| crystal | space group | functional | remark | formation energy from the elements [eV/atom] | expt. |
|---|---|---|---|---|---|
| Zr3Sn | Fm-3m, No. 225 | DFT-r2SCAN | - | -0.2 | - |
| Al5P4As | R3m, No. 160 | SevenNet-l3i5+D3(BJ) (machine-learned potential) | - | -0.6 | - |
| Li4Tl3GaSe8 | R3m, No. 160 | r2SCAN+D4 | doubtful: it includes the strain energy of another functional's geometry | -0.7 | - |
| BaHg2Si2S7 | Pc | DFT-r2SCAN | doubtful: it includes the strain energy of another functional's geometry | -0.8 | - |
| silica | I41/amd, No. 141 | DFT-PBE | doubtful: it includes the strain energy of another functional's geometry | -2.5 | SiO2 (P3121): formation enthalpy = -910.9 kJ/mol (298 K, Kubaschewski thermochemical tables) |
| Si3As4 | P31c, No. 159 | r2SCAN+D3(BJ) | doubtful: it includes the strain energy of another functional's geometry | 0.1 | - |
| CoIrRu2CuAl5 | Pm | DFT-PBE | doubtful: it includes the strain energy of another functional's geometry | -0.6 | - |
| magnesium phosphide | Pn-3m, No. 224 | PBE+rVV10L | - | -0.5 | Mg3P2 (Ia-3): formation enthalpy = -464.42 kJ/mol (298 K) |